First-principles data

## β-SiBr4, ε_[001] = -0.75%, uniaxial
LDA results
calculated E_g^dir: 3.774 eV

## h-BN
LDA results
remark: doubtful
hole effective mass (harmonic mean over directions): 0.931 m_e

## Al6Pt3Ni (space group #156)
PET-OMat-S (machine-learned potential) results
E_form: -0.9 eV atom⁻¹

## SnO2, sheet
PBE results
EA: 5.7 eV

## Hf3CrN4 (space group C2/m), on the lattice of Ti3CrN4
optB86b-vdW results
net magnetization: 0.1 μB per atom

## Ni4Mn4Co4Cu3Fe (space group #107)
PBE results
density of electronic states g(E) within roughly 0.4 eV on either side of the Fermi level: 0.943 states/eV per atom
spin polarization near the Fermi level: 4.70 %
largest single-site spin moment (m_max): 2.826 Bohr magnetons

## WC-type MoN (space group #187)
r2SCAN results
density of electronic states g(E) within roughly 0.2 eV on either side of the Fermi level: 0.534 states/eV per atom
average v_F: 6.425 10⁵ m/s

## AgTi3 (space group #221)
r2SCAN results
cell volume per atom: 17 Å3/atom
experimental value: AgTi3 (P4/mmm): volume 17.31 Å³/atom (diffraction)

## hcp Ru (space group #194)
WC results
density of electronic states g(E) within roughly 0.2 eV on either side of the Fermi level: 0.811 states/eV per atom
average v_F: 6.484 10⁵ m/s

## ordered Ba0.5Sr0.5HfO3 (space group #123)
LDA results
cell volume per atom: 14 Å3/atom

## W2TaZrN4 (space group #166)
SCAN results
density of electronic states g(E) within roughly 0.2 eV on either side of the Fermi level: 0.464 states/eV per atom

## ordered PbSe0.6Te0.4 (space group #12)
r2SCAN results
a-axis lattice constant: 7.743 Å
cell length b: 4.470 Å
c-axis length: 18.41 Å
calculated density: 8.042 g/cm³
average nearest-neighbor distance: 3.145 Å
interaxial angle β in the conventional cell: 98.05 °

## FeAlO3 (space group R32)
rigid-ion Morse (force field) results
remark: not the ground state; without LO-TO splitting
ω_max(Γ): 891 cm^-1

## PtGe2 (space group #58)
PET-OMAD-S (machine-learned potential) results
cell volume per atom: 17 Å3/atom
experimental value: volume 17.39 Å³/atom (diffraction)

## PdPt3Co4 (space group #47), 8 GPa
LDA results
net magnetization: 1.0 μB per atom

## ordered In0.25Ga0.75Sb (space group #156)
PET-OMat-S (machine-learned potential) results
E_form: -0.1 eV atom⁻¹

## ordered SrHf0.5Zr0.5O3 (space group #99)
PBEsol results
cell volume per atom: 14 Å3/atom

## SnPd2Li (space group #225)
r2SCAN results
density of electronic states g(E) within roughly 0.2 eV on either side of the Fermi level: 0.379 states/eV per atom
average v_F: 9.161 10⁵ m/s
Hill-averaged shear modulus G_H: 25.82 GPa
E_VRH: 72.15 GPa
second-order elastic constant C11: 125.5 GPa
second-order elastic constant C12: 112.6 GPa

## Al5Cu (space group #167)
PBEsol results
calculated energy gap: 0.0 eV

## GaTlTe2, 2D sheet, +0.75% in-plane uniaxial strain perpendicular to the shortest lattice vector
PBEsol results
E(ε) − E(0): 0.247 meV/atom
in-plane uniaxial stress (+ tensile, − compressive): 0.330 N/m

## PdCoFe6 (space group #38)
PBEsol results
maximum first-shell Pd–neighbour separation r_max: 2.885 Å

## NiPt3Ge2Si2 (space group #6)
SevenNet-0 (machine-learned potential) results
cell volume per atom: 15 Å3/atom

## Sn2NbS6 (space group #164), 3 GPa
PBEsol results
density of electronic states g(E) within roughly 0.2 eV on either side of the Fermi level: 0.256 states/eV per atom

## H4MgO2Cl2 (space group #12)
HSEsol results
calculated energy gap: 6.7 eV

## WSe3 (space group #221)
r2SCAN results
remark: doubtful: it includes the strain energy of another functional's geometry
E_form: 0.2 eV atom⁻¹

## Al2TeSe (space group R3m)
RPBE+D3 results
remark: doubtful
electron effective mass m*: 0.43 m_e

## CuVI2H (space group #10), keeping the VCuI2F lattice
r2SCAN results
largest single-site spin moment (m_max): 2.058 Bohr magnetons

## Hf3LaSrLiO9 (space group #156)
PBE results
hole effective mass (harmonic mean over directions): 1.579 m_e

## Al8GaRu3Eu3 (space group #123)
PBE+U results
net magnetization: 0.5 μB per atom

## GaBP2 (space group #156), -0.5% (0001) biaxial strain
GW (G0W0 from PBEsol) results
calculated E_g^dir: 1.788 eV

## zinc-blende Sn0.5Ge0.5
PBEsol results
Vickers hardness H_V from an empirical formula: 4.658 GPa
v_L (polycrystal): 4.103 km/s
polycrystalline shear wave velocity: 2.355 km/s
Θ_D (elastic): 254.8 K

## h-WO3 (space group #191)
PBEsol results
remark: doubtful
hole effective mass (harmonic mean over directions): 1.875 m_e